MgCd3STe3 (Amm2), on the lattice of MgZn3STe3 | r²SCAN (remark: without LO-TO splitting) | top optical phonon: 342 cm-1
WNi2 (P6/mmm) | EAM (force field) (remark: without LO-TO splitting) | top optical phonon: 277 cm-1
CaFeRuGe2 (I-4m2) | r²SCAN (remark: without LO-TO splitting) | top optical phonon: 263 cm-1
CH5NO2 (Pc), at 1 GPa | r2SCAN+D3(BJ) (remark: without LO-TO splitting) | top optical phonon: 3269 cm-1
In2Ga2AsSb3 (P-4m2) | rev-vdW-DF2 (remark: doubtful: the cell isn't fully relaxed; without LO-TO splitting) | top optical phonon: 214 cm-1
Hf2SnS3Te3 (P3m1) | r2SCAN+rVV10 (remark: without LO-TO splitting) | top optical phonon: 302 cm-1
InGa3PAs3 (R3m), +3% [1-100] uniaxial strain | CHGNet 0.3.0 (machine-learned potential) (remark: without LO-TO splitting) | top optical phonon: 223 cm-1
InGa2AlAs4 (Pmm2), (100) biaxial strain, ε = +0.8% | SevenNet-0 (machine-learned potential) (remark: without LO-TO splitting) | top optical phonon: 318 cm-1
MgYZn2Hg (I-4m2) | MACE-MPA-0 (machine-learned potential) (remark: without LO-TO splitting) | top optical phonon: 233 cm-1
Ba3PbSn2O9 (P-3m1) | HSE03 (remark: without LO-TO splitting) | top optical phonon: 749 cm-1
Ga2AlAs3 (P3m1), at 4 GPa | r²SCAN (remark: without LO-TO splitting) | top optical phonon: 391 cm-1
CoB2 (P63/mmc), on the lattice of RuB2 | r²SCAN (remark: without LO-TO splitting) | top optical phonon: 613 cm-1
PdNi2Ge4 (R-3m), (0001) biaxial strain, ε = +3% | GGA-PBEsol (remark: without LO-TO splitting) | top optical phonon: 270 cm-1
SrHfO3 (strontium hafnium oxide) (Cmcm), (001) in-plane biaxial strain of +3%, no out-of-plane cell relaxation | r²SCAN (remark: without LO-TO splitting) | top optical phonon: 715 cm-1
Ca3AlO (Pm-3m), -0.5% [110] uniaxial strain | DFT-LDA (remark: doubtful: the k-mesh, or the interpolation on it, may be too coarse; without LO-TO splitting) | top optical phonon: 311 cm-1
BaCu2As2 (P4/mmm) | vdW-DF2 (remark: without LO-TO splitting) | top optical phonon: 168 cm-1
AlB (R-3m) | PET-OMAD-S (machine-learned potential) (remark: without LO-TO splitting) | top optical phonon: 959 cm-1
ordered In0.2Ga0.8Sb (R3m) | r²SCAN (remark: without LO-TO splitting) | top optical phonon: 221 cm-1
ordered NiSn1.25Ge0.75 (P-43m) | PET-OMat-S (machine-learned potential) (remark: without LO-TO splitting) | top optical phonon: 203 cm-1
chalcopyrite copper thiogallate, (001) biaxial strain, ε = +1.5% | HSE (remark: without LO-TO splitting) | top optical phonon: 357 cm-1; vs lab value: unstrained CuGaS2 (chalcopyrite, I-42d): highest zone-centre phonon = 372 cm⁻¹ (Raman spectroscopy)
B19 TiPt, +1.5% [001] uniaxial strain | PET-OMat-S (machine-learned potential) (remark: without LO-TO splitting) | top optical phonon: 238 cm-1
Sr2FeO2F2 (I4/mmm) | MACE-MPA-0 (machine-learned potential) (remark: without LO-TO splitting) | top optical phonon: 400 cm-1
Mg3Hf2TiIr3Al3 (Imm2), (001) biaxial strain, ε = +1.5% | GGA-PBEsol (remark: without LO-TO splitting) | top optical phonon: 381 cm-1
MgHg3S2Se2 (R-3m) | PET-OMAD-S (machine-learned potential) (remark: without LO-TO splitting) | top optical phonon: 250 cm-1
BaMgSe2 (P6_3/mmc) | HSE12+SOC (remark: without LO-TO splitting) | top optical phonon: 281 cm-1
SnO2 (tin(IV) oxide) (Pbca), (001) biaxial strain, ε = +1.5% | CAM-B3LYP (remark: doubtful: this method may have relaxed the cell to another structure than the given one; without LO-TO splitting) | top optical phonon: 739 cm-1; vs lab value: unstrained SnO2 (rutile, P42/mnm): highest zone-centre phonon = 776 cm⁻¹ (single crystal, B2g, Raman)
Sc2ZrIn (P4/mmm), (001) biaxial strain, ε = +1% | HSE (remark: without LO-TO splitting) | top optical phonon: 216 cm-1
W2CGe (R3m) | SevenNet-0 (machine-learned potential) (remark: without LO-TO splitting) | top optical phonon: 605 cm-1
K2CaCdSb2 (P-4m2) | r²SCAN (remark: without LO-TO splitting) | top optical phonon: 209 cm-1
hcp gold (P6_3/mmc), +1% strain along the [11-20] axis, no transverse cell relaxation | EAM (force field) (remark: without LO-TO splitting) | top optical phonon: 127 cm-1
ThOHF (R-3m) | rVV10 (remark: without LO-TO splitting) | top optical phonon: 1382 cm-1
TaSi (Pnma), +1% strain along the [001] axis, no transverse cell relaxation | SevenNet-0 (machine-learned potential) (remark: without LO-TO splitting) | top optical phonon: 372 cm-1